Computed values

At the HSE06 level, a neutral Ir-on-Cu antisite (Ir_Cu) in tetragonal Ga2CuIr2MnTi2 in #115 (32-atom cell, from the pure elements) (remark: doubtful: it includes the strain energy of another functional's geometry) shows a formation energy of -1.28 eV.
According to r²SCAN+SOC, a substitutional Li impurity at the Ag site (Li_Ag) in orthorhombic AgAuRhY in #47 (1 in 8) (remark: doubtful) has a density of states within about 0.4 eV of the Fermi level of 0.205 states/eV per atom.
At the HSE06 level, Pb substituting for Sn in BaAuSn in P63/mmc (1 in 8) (remark: doubtful: it includes the strain energy of another functional's geometry) shows a substitution energy of 0.33 eV.
At the HSE06 level, rhombohedral FeLa2LiO6 in #148 (remark: not the ground state) shows a calculated widest gap near the Fermi level of 2.593 eV, a calculated gap between filled and empty levels of 2.593 eV and a largest spin moment on one atom of 2.738 μB.
At the HSE06 level, a substitutional Bi impurity at the Te site (Bi_Te) in tetragonal Ga2S2Te in #109 (1 in 8) shows a calculated widest gap near the Fermi level of 1.568 eV, a calculated gap between filled and empty levels of 1.568 eV, a net spin moment of the cell of 1 μB and a largest spin moment on one atom of 0.364 μB.
According to LDA, Ta4ReMo2Ir in Pmmm (remark: doubtful: the cell and its end members may not have kept one structure) has an energy of mixing from Ta4Mo3Ir and Ta4Re3Ir in the Pmmm structure of -36.75 meV/atom.
At the LDA level, a substitutional Si impurity at the Pd site (Si_Pd) in L12 Pd3Ti (1 in 24) (remark: doubtful: it includes the strain energy of another functional's geometry) shows a substitution energy of 1.36 eV.
According to r2SCAN, a neutral Rh interstitial in ScRh3B in Pm-3m (35-atom cell) has a density of states within about 0.4 eV of the Fermi level of 0.539 states/eV per atom.
At the r²SCAN+rVV10 level, LaMn12 in I4/mmm (remark: doubtful) shows a density of states within about 0.4 eV of the Fermi level of 0.997 states/eV per atom, a spin polarisation near the Fermi level of -21.00 % and a largest spin moment on one atom of 3.136 μB.
At the revTPSS level, Mg2TiGeN4 in Pmn21 shows a calculated band gap of 2.69 eV.
At the r2SCAN level, a (001)-oriented slab of InZn2La (about 8 Å thick (on the ordered crystal's own axes)) shows a work function of 3.47 eV.
According to PBEsol, a substitutional Fe impurity at the Al site (Fe_Al) in high-temperature hexagonal Al2BaO4 (25% Fe) has a net spin moment of the cell of 5 μB and a largest spin moment on one atom of 3.786 μB.
At the HSE12s level, the (001) surface of orthorhombic PtCuSb in #64 (12.9 Å film) shows a calculated band gap of 0.00 eV.
According to HSE06, a neutral As vacancy (V_As) (site 7 of 8) in monoclinic ordered In0.625Al0.375As in #8 (32-atom cell, from the pure elements) (remark: doubtful: it includes the strain energy of another functional's geometry) has a formation energy of 3.05 eV.
According to PBEsol, a neutral Sn vacancy (V_Sn) in tetragonal SnAlMg4 in #123 (24-atom cell) has a density of states within about 0.4 eV of the Fermi level of 0.394 states/eV per atom.
At the MACE-MPA-0 (machine-learned potential) level, tetragonal In2BP3 in #119 (remark: without LO-TO splitting) shows a highest zone-center phonon frequency of 455 cm⁻¹.
At the revTPSS level, tetragonal SnZn2S4 in #111 shows a median energy of the optical transitions of 5.711 eV.
According to r2SCAN, the (010) surface of Mg2Cd3STe4 in Cm (9.0 Å film) has a surface energy of 0.33 J/m².
At the r²SCAN+SOC level, a substitutional C impurity at the P site (C_P) in hexagonal AlGa2N2P in #186 (1 in 6) (remark: doubtful: it includes the strain energy of another functional's geometry) shows a substitution energy of 0.23 eV.
According to LDA, the (10-10) surface of trigonal MoTa5 in #164 (8.0 Å film) (remark: doubtful: it includes the strain energy of another functional's geometry) has a surface energy of 3.39 J/m².
At the PBEsol+U level, the (001) surface of monoclinic RuTiO3 in #11 (13.4 Å film) shows an ionization potential of 5.00 eV.
At the PET-OMat-S (machine-learned potential) level, MoNi4 in C2/m shows a volume of 11.9 Å³ per atom. In experiments on MoNi4 (I4/m), the volume is 11.66 Å³/atom (diffraction).
At the HISS level, the (100) surface of orthorhombic ordered Hg0.5Zn0.5Te in #33 (7.7 Å film) shows a calculated smallest direct gap of 2.124 eV.
At the r2SCAN level, a 2D sheet of monoclinic V2Hf3S10 in #12 (1 layer) (remark: doubtful: it includes the strain energy of another functional's geometry) shows a formation energy of -1.45 eV per atom.